DFT results

Crystal & Space group & Case & Theory & Theoretical bandgap [eV] & observed \\
\hline
wurtzite gallium nitride & - & structure relaxed at the r²SCAN level & CAM-B3LYP & 6.23 & band gap = 3.4 eV (wurtzite, optical) \\
CaN$_2$Zn$_2$ & P-3m1 & - & vdW-DF2 & 0.49 & band gap = 1.9 eV (crystalline CaN2Zn2, powder, 300 K, optical absorption) \\